{"formula": "orthorhombic NaZn4As3", "sg": "Amm2", "xc": "r2SCAN+rVV10", "theoretical electronic band gap [eV]": 0.4}
{"formula": "CdI2-type MgCl2", "experimental value": "MgCl2 (R-3m): band gap = 7.5 eV (estimated from Cl K X-ray emission and absorption spectra)", "xc": "DD-RSH-CAM", "theoretical electronic band gap [eV]": 8.9}
{"formula": "trigonal MgAgAu", "sg": "P3m1", "xc": "DFT (r2SCAN)", "theoretical electronic band gap [eV]": 0.0}
{"formula": "orthorhombic NaAg4GaO4", "sg": "C222_1", "xc": "hybrid DFT (HSE06)", "theoretical electronic band gap [eV]": 1.6}